{"formula": "K4MgZnO4", "sg": "I222", "xc": "r2SCAN", "volume [Å³/atom]": 16.7}
{"formula": "NH4(Cl2)2Cl", "sg": "I-42m", "xc": "HSE06", "calculated band gap [eV]": 3.75}
{"formula": "KIn(SeO3)2", "sg": "P-3", "xc": "r2SCAN", "volume [Å³/atom]": 17.4, "measured": "KIn(SeO3)2 (Pnma): volume = 15.22 Å³/atom (200 K, diffraction)"}
{"formula": "Mg2Rh3Al2", "sg": "I4/mmm", "xc": "r2SCAN", "resistivity at 300 K of a square wire 8 nm wide in r2SCAN [μΩ cm]": 29.8}
{"formula": "Ta2Be2Ge", "sg": "P4/mbm", "case": "spin-paired calculation", "xc": "r2SCAN", "calculated band gap [eV]": 0.00}
{"formula": "Ti2V2AlC2N", "sg": "P63/mmc", "xc": "r2SCAN", "root-mean-square Fermi velocity [10⁵ m/s]": 1.78}
{"formula": "Na6BiTeF", "sg": "F-43m", "xc": "r2SCAN", "volume [Å³/atom]": 24.6}
{"formula": "Li3LuF6", "sg": "R3", "case": "gap: HSE06, wavelength: 589, thickness: 500", "xc": "an independent-particle absorption spectrum (r²SCAN+rVV10, shifted to HSE06's gap)", "calculated height of the onset of absorption above the band gap [eV]": 0.08, "spread of the onset of absorption between polarisations [eV]": 0.03, "absorption coefficient at 589 nm [per μm]": 0.00, "limiting solar efficiency of a film 500 nm thick [%]": 0.0, "refractive index at 589 nm": 1.46, "birefringence at 589 nm": 0.010}
{"formula": "PdPt", "sg": "P63/mmc", "xc": "r2SCAN", "formation energy [eV/atom]": -0.03}
{"formula": "Au2Be", "sg": "I4/mmm", "case": "element: Au", "xc": "PBEsol, harmonic", "lowest optical phonon at Γ (negative if imaginary) by PBEsol [cm⁻¹]": 58, "highest phonon at Γ without the LO shift by PBEsol [cm⁻¹]": 359, "lowest phonon among the waves that double the cell (negative if imaginary) by PBEsol [cm⁻¹]": 44, "most imaginary phonon (negative, or 0 if there is none) by PBEsol [cm⁻¹]": 0, "top of the phonon spectrum by PBEsol [cm⁻¹]": 373, "mean phonon frequency by PBEsol [cm⁻¹]": 169}
{"formula": "SbClF2", "sg": "Cm", "xc": "HSE06+D3", "calculated least direct gap [eV]": 5.70, "density [g/cm³]": 3.68, "energy above competing phases [meV/atom]": 33}
{"formula": "NbPd", "sg": "P4/mmm", "xc": "r²SCAN with the coupling to phonons", "Sommerfeld coefficient γ in r2SCAN [mJ/(mol K²)]": 5.92}
{"formula": "SnF4", "sg": "R3m", "xc": "r2SCAN", "formation energy [eV/atom]": -2.57, "measured": "SnF4 (I4/mmm): formation enthalpy = -1188 kJ/mol (298.15 K)"}
{"formula": "CsRbTe", "sg": "P4/nmm", "xc": "HSE06", "calculated band gap [eV]": 2.60}
{"formula": "OsIr4PtBe4", "sg": "P4/mmm", "xc": "r2SCAN", "volume [Å³/atom]": 11.5}
{"formula": "K3Pb3BiO6", "sg": "R3", "xc": "r2SCAN", "formation energy [eV/atom]": -1.34}
{"formula": "Li8Ta2O5F4", "sg": "P2/m", "xc": "r²SCAN+rVV10", "volume [Å³/atom]": 8.6}
{"formula": "Ca3Mg3PdAl2", "sg": "P-62m", "case": "wavelength: 532, thickness: 10", "xc": "r²SCAN, for the best-conducting or the mean polarisation", "energy of the lowest plasmon for the best-conducting or the mean polarisation [eV]": 11.34}
{"formula": "Hg3Ga2Te5Br2", "sg": "C2", "xc": "r²SCAN+rVV10", "formation energy [eV/atom]": -0.38}
{"formula": "Rb2NaTlI6", "sg": "Fm-3m", "xc": "r²SCAN+rVV10", "net magnetic moment [μB/atom]": 0.00}
{"formula": "TlTaS2", "sg": "P-6m2", "xc": "r2SCAN", "width of the clear window above the lowest plasmon [eV]": 0.00, "width of the hyperbolic range of photon energy [eV]": 0.19, "chroma C*": 8, "lightness L*": 61, "redness a*": 8, "yellowness b*": -1}
{"formula": "CsGaSbBr7", "sg": "P21/m", "xc": "G0W0 from r²SCAN (with r²SCAN's spin-orbit coupling added)", "calculated least direct gap by G0W0 with spin-orbit coupling [eV]": 4.63, "calculated excess of the least direct gap over the band gap by G0W0 with spin-orbit coupling [eV]": 0.19}
{"formula": "Na2Ca3AgAs3", "sg": "Amm2", "xc": "HSE06", "volume [Å³/atom]": 23.4}
{"formula": "GaO", "sg": "Pbca", "xc": "r²SCAN+rVV10", "volume [Å³/atom]": 14.1}